DFT results

## O3Te (space group R-3, #148), non-spin-polarized
r²SCAN+U results
volume: 15 Å³/atom
measured: O3Te (R-3c): volume = 11.35 Å³/atom (diffraction)

## Zr4MoC5 (space group I4/m)
DFT (r2SCAN) results
volume: 12 Å³/atom

## Hg2P2Se6 (space group C2/c, #15)
DFT (r2SCAN) results
volume: 27 Å³/atom
measured: volume = 25.06 Å³/atom (diffraction)

## Cs10Cu2Se5Te2 (space group P-3m1, #164)
DFT-PBE results
volume: 53 Å³/atom

## Ga4LaNb2 (space group I4/mmm, #139), non-spin-polarized
DFT (r2SCAN) results
volume: 19 Å³/atom

## Al2B2BaO7 (space group Cm, #8)
DFT (r2SCAN) results
volume: 15 Å³/atom

## NaTaCrH6 (space group F-43m)
DFT-PBE results
volume: 7 Å³/atom

## CaEu2O6W (space group R-3, #148)
r²SCAN+rVV10 results
volume: 14 Å³/atom